{"formula": "MgZn3Se2Te2", "sg": "Pmm2, no. 25", "xc": "HSE06", "calculated smallest direct gap [eV]": 2.196}
{"formula": "Pb2Mg5S4Se3", "sg": "R3m", "case": "on the lattice of Hg2Mg5S4Se3", "xc": "HSE06", "calculated smallest direct gap [eV]": 2.042}
{"formula": "KMgCuSe2", "sg": "P2/c, no. 13", "case": "using the KMgCuS2 cell parameters", "xc": "r2SCAN", "calculated smallest direct gap [eV]": 2.354}
{"formula": "SnS2", "sg": "R-3m, no. 166", "case": "1 GPa", "xc": "HSE06+D3(BJ)", "calculated smallest direct gap [eV]": 2.501, "lab value": "SnS2 (P-3m1) at ambient pressure: smallest direct gap = 2.88 eV (optical measurement)"}
{"formula": "HfRe2S3Se2Te", "sg": "Cm", "xc": "HSE06", "calculated smallest direct gap [eV]": 1.456}
{"formula": "C2H6N10S2", "sg": "P-1, no. 2", "case": "-1% biaxial strain parallel to (001)", "xc": "PBE0-1/3", "calculated smallest direct gap [eV]": 4.786}
{"formula": "InGa6P7", "sg": "R3", "xc": "TM", "calculated smallest direct gap [eV]": 1.795}
{"formula": "Pb2ZrSnO6", "sg": "Pmm2, no. 25", "case": "+2% biaxial strain in (001), no Poisson relaxation", "xc": "HSE06", "calculated smallest direct gap [eV]": 3.869, "hole mass (harmonic mean over directions) [m_e]": 1.037, "energy relative to the unstrained cell [meV/atom]": 12.12, "mean in-plane stress, positive in tension [GPa]": 6.548}
{"formula": "α-CO", "sg": "P213, no. 198", "case": "1 GPa", "xc": "vdW-DF2", "calculated smallest direct gap [eV]": 5.630}
{"formula": "WMoAs2Br2", "sg": "P3m1, no. 156", "xc": "DSH", "calculated smallest direct gap [eV]": 1.360}
{"formula": "Cs2InSb", "sg": "P21/m", "case": "+1% uniaxial strain along [010], other dimensions held", "xc": "mTASK", "calculated smallest direct gap [eV]": 1.587}
{"formula": "HP1-SiS2", "sg": "P21/c", "xc": "r2SCAN+D3(BJ)", "calculated smallest direct gap [eV]": 3.629}
{"formula": "In4SiO8", "sg": "C2/m", "xc": "PBEsol", "calculated smallest direct gap [eV]": 1.396}
{"formula": "W2HfS5Te", "sg": "Cm, no. 8", "xc": "Hartree-Fock", "calculated smallest direct gap [eV]": 5.588}
{"formula": "CuHgInTe3", "sg": "Cm, no. 8", "xc": "HSE06", "calculated smallest direct gap [eV]": 0.526}
{"formula": "β-Li3PO4", "xc": "TPSSh", "calculated smallest direct gap [eV]": 7.432, "lab value": "Li3PO4 (Pnma): optical gap = 8.16 eV (single crystal, 293 K, optical absorption edge at K = 100 cm-1)"}
{"formula": "C4H3F2N", "sg": "Pbca, no. 61", "case": "3 GPa", "xc": "vdW-DF3-opt1", "calculated smallest direct gap [eV]": 2.957}
{"formula": "Rb2MgCdF6", "sg": "Fm-3m, no. 225", "case": "+2% biaxial strain in (001), no Poisson relaxation", "xc": "r2SCANh", "calculated smallest direct gap [eV]": 6.738}
{"formula": "TiP2O6F2", "sg": "P-3m1, no. 164", "xc": "HSE06+D3", "calculated smallest direct gap [eV]": 4.128, "hole mass (harmonic mean over directions) [m_e]": 1.835}
{"formula": "C8H18N2Te4", "sg": "C2/m, no. 12", "xc": "HSE06+D3(BJ)", "calculated smallest direct gap [eV]": 1.714, "hole mass (harmonic mean over directions) [m_e]": 0.972}
{"formula": "KLiCdS2", "sg": "C2/m, no. 12", "xc": "r2SCAN50+SOC", "calculated smallest direct gap [eV]": 5.487}
{"formula": "BaSrZr2As4O16", "sg": "C2/m, no. 12", "case": "+3.6% shear, axes [010] and [001]", "xc": "mBJ", "calculated smallest direct gap [eV]": 4.897}
{"formula": "ZnGeS3", "sg": "R-3, no. 148", "xc": "N12-SX", "calculated smallest direct gap [eV]": 2.162}
{"formula": "Rb2GeBr3Cl2I", "sg": "Cm, no. 8", "xc": "HSE06", "calculated smallest direct gap [eV]": 1.382, "hole mass (harmonic mean over directions) [m_e]": 0.846}
{"formula": "Al2Se3", "sg": "Pna21, no. 33", "xc": "GW (G0W0 from r2SCAN)", "calculated smallest direct gap [eV]": 2.127, "lab value": "Al2Se3 (wurtzite, P63mc): band gap = 3.1 eV (298 K)"}
{"formula": "BaSrLi2Sb2", "sg": "P-3m1", "xc": "QSGW", "calculated smallest direct gap [eV]": 1.701}
{"formula": "LiAg2InCl6", "sg": "R3, no. 146", "case": "using the LiAg2BiCl6 cell parameters", "xc": "HSE06", "calculated smallest direct gap [eV]": 3.434}
{"formula": "LuOF", "sg": "R-3m, no. 166", "xc": "LDA", "calculated smallest direct gap [eV]": 5.010}
{"formula": "C31H27NO", "sg": "P1, no. 1", "case": "-1.2% biaxial strain parallel to (100)", "xc": "rVV10", "calculated smallest direct gap [eV]": 1.991}
{"formula": "BaCa3Se4", "sg": "Cmmm, no. 65", "case": "using the BaCa3S4 cell parameters", "xc": "DD-RSH-CAM", "calculated smallest direct gap [eV]": 2.965}
{"formula": "InSc2Al4N7", "sg": "R3m, no. 160", "xc": "PBEsol", "calculated smallest direct gap [eV]": 1.533}
{"formula": "C14H24Ge2", "sg": "C2/m, no. 12", "xc": "evGW0@r2SCAN", "calculated smallest direct gap [eV]": 7.853}